Computed values

DFT (LDA) run on cubic perovskite CdTiO3 (space group Pm-3m) finished: volume = 11.0 Å³/atom [experiment: volume = 10.55 Å³/atom (diffraction)]
AM05 run on TaPtNi2 (space group P4/mmm) finished: volume = 13.1 Å³/atom
DFT (r2SCAN) run on GeC (space group P3m1), at 2 GPa finished: volume = 11.8 Å³/atom
DFT-PBEsol run on orthorhombic iron platinum (FePt) (space group Amm2) finished: volume = 13.5 Å³/atom [experiment: FePt (P4/mmm): volume = 13.80 Å³/atom (diffraction)]
DFT (r2SCAN) run on rhombohedral ZnSc4As4S (space group R3m), under uniaxial strain of -1% in the [11-20] direction finished: volume = 26.7 Å³/atom
HSE06+D3 run on C14H8N2Se3 (space group Pca21), at 8 GPa finished: volume = 9.4 Å³/atom [experiment: C14H8N2Se3 (Pca21) at ambient pressure: volume = 12.67 Å³/atom (296 K, diffraction)]
DFT (r2SCAN) run on Ag3CuSe2 (space group R-3m) finished: volume = 27.9 Å³/atom
r2SCAN+D3(BJ) run on monoclinic gold(III) chloride (AuCl3) (space group P21/c), under an applied pressure of 2 GPa finished: volume = 23.3 Å³/atom [experiment: AuCl3 (P21/c) at ambient pressure: volume = 26.81 Å³/atom (diffraction)]
DFT-PBEsol run on K4InBrCl4 (space group Cm), -1.2% biaxial strain in the (001) plane finished: volume = 30.8 Å³/atom
DFT-PBEsol run on monoclinic Au2GaTe3 (space group Cc) finished: volume = 29.4 Å³/atom
PET-OMat-S (machine-learned potential) run on tetragonal NiCo2Al3 (space group I4/mmm) finished: volume = 11.8 Å³/atom
DFT (r2SCAN) run on MgZn3STe3 (space group Amm2), +2% uniaxial strain along [100] finished: volume = 27.6 Å³/atom